Simulation summary

Calculations on a substitutional hafnium impurity at the zirconium site in ZrSnSe4 (Cmc2_1) (1 in every 6 substituted) with HSE06+D3(BJ) yield a calculated largest eigenvalue gap in the neighborhood of the Fermi level of 1.034 eV and a calculated E_gap (HOMO-LUMO) of 1.034 eV.

Calculations on a substitutional yttrium impurity at the vanadium site (site 1 of 3) in Ba2V3O9 (P2_1) (1 in every 6 substituted) with LDA yield a calculated largest eigenvalue gap in the neighborhood of the Fermi level of 0.427 eV and a calculated E_gap (HOMO-LUMO) of 0.427 eV.

With HSE, we obtain for a substitutional antimony impurity at the arsenic site in BaSr8As6 (R-3) (doped with 8.33% antimony) a calculated largest eigenvalue gap in the neighborhood of the Fermi level of 1.098 eV and a calculated E_gap (HOMO-LUMO) of 1.098 eV.

With HSE, we obtain for a substitutional selenium impurity at the phosphorus site (next to 2 Al and 2 B) in AlB2P2As (C2) (1 in every 12 substituted) a calculated largest eigenvalue gap in the neighborhood of the Fermi level of 0.576 eV, a calculated E_gap (HOMO-LUMO) of 0.576 eV, a net μ_spin per cell of 1 μB and a largest on-site spin moment of 0.279 μB.

With B3LYP, we obtain for a substitutional antimony impurity at the niobium site in scandium niobate (Pnc2) (1 in every 8 substituted) a calculated largest eigenvalue gap in the neighborhood of the Fermi level of 5.047 eV and a calculated E_gap (HOMO-LUMO) of 5.047 eV. When ScNbO4 (P2/c) is measured, the optical gap is 4.8 eV (from a fit with excitons, not a Tauc plot, at room temperature, by diffuse reflectance, on a powder).

Calculations on a substitutional ruthenium impurity at the calcium site in B1 calcia (1 in every 16 substituted) with HSE yield a calculated largest eigenvalue gap in the neighborhood of the Fermi level of 3.712 eV and a calculated E_gap (HOMO-LUMO) of 3.712 eV. Experimentally, undoped CaO (Fm-3m) has a band gap of 7.03 eV.

Calculations on a substitutional aluminum impurity at the iron site in Cs4FeO3 (P-1) (1 in every 4 substituted) with RS-DDH (remark: doubtful: the moment doesn't fit the electron count, so bands are partly filled on this k-mesh) yield a calculated largest eigenvalue gap in the neighborhood of the Fermi level of 1.404 eV, a calculated E_gap (HOMO-LUMO) of 0.000 eV, a net μ_spin per cell of 12 μB and a largest on-site spin moment of 3.563 μB.

Calculations on a neutral oxygen vacancy defect in mercury oxide (C2/c) (36-atom supercell) with HSE06+D3(BJ) yield a calculated largest eigenvalue gap in the neighborhood of the Fermi level of 2.516 eV and a calculated E_gap (HOMO-LUMO) of 2.516 eV. As measured, undoped HgO (Pnma) has a band gap of 2.2 eV.

Calculations on a neutral In-on-Cu antisite in CuInCl4 (I-4) (30-atom cell) with DD-RSH-CAM yield a calculated largest eigenvalue gap in the neighborhood of the Fermi level of 3.916 eV and a calculated E_gap (HOMO-LUMO) of 3.916 eV.

With HSE, we obtain for Br substituting for I in a sheet of ThNI (25% Br) a calculated largest eigenvalue gap in the neighborhood of the Fermi level of 3.948 eV and a calculated E_gap (HOMO-LUMO) of 3.948 eV.

With ωB97X, we obtain for a neutral sulfur vacancy defect (site 1 of 2) in TiS2I2 (C2/m) (30-atom supercell) a calculated largest eigenvalue gap in the neighborhood of the Fermi level of 6.329 eV and a calculated E_gap (HOMO-LUMO) of 6.329 eV.

Calculations on a neutral sulfur vacancy defect (site 4 of 5) in a sheet of ordered W0.6Mo0.4S2 (30-atom supercell) with HSE yield a calculated largest eigenvalue gap in the neighborhood of the Fermi level of 1.534 eV and a calculated E_gap (HOMO-LUMO) of 1.534 eV.

With DD-r²SCANH, we obtain for a substitutional tungsten impurity at the lanthanum site (site 1 of 2) in bixbyite lanthanum(III) oxide (1 in every 16 substituted) a calculated largest eigenvalue gap in the neighborhood of the Fermi level of 3.034 eV, a calculated E_gap (HOMO-LUMO) of 2.325 eV and a net μ_spin per cell of 3 μB. In experiments on La2O3 (C-form, Ia-3), the optical gap is 5.6 eV (film, onset of strong absorption, UV absorption edge).

With HSE, we obtain for Cl substituting for O (next to 1 Ni and 2 W) in NiWO4 (P2/c) (1 in 16) (remark: not the ground state) a calculated largest eigenvalue gap in the neighborhood of the Fermi level of 2.309 eV, a calculated E_gap (HOMO-LUMO) of 1.104 eV, a net μ_spin per cell of 7 μB and a largest on-site spin moment of 1.748 μB. Experiment gives undoped NiWO4 (wolframite, P2/c) a band gap of 2.97 eV.

Calculations on ordered Sn0.5Ge0.5O2 (Cmmm) with PBE0 yield a calculated largest eigenvalue gap in the neighborhood of the Fermi level of 3.717 eV and a calculated E_gap (HOMO-LUMO) of 3.717 eV.

Calculations on HZn2BO4 (P2_1) with HSE yield a calculated largest eigenvalue gap in the neighborhood of the Fermi level of 4.880 eV and a calculated E_gap (HOMO-LUMO) of 4.880 eV. In the lab, it shows a band gap of 5.33 eV (powder, 295 K, diffuse reflectance).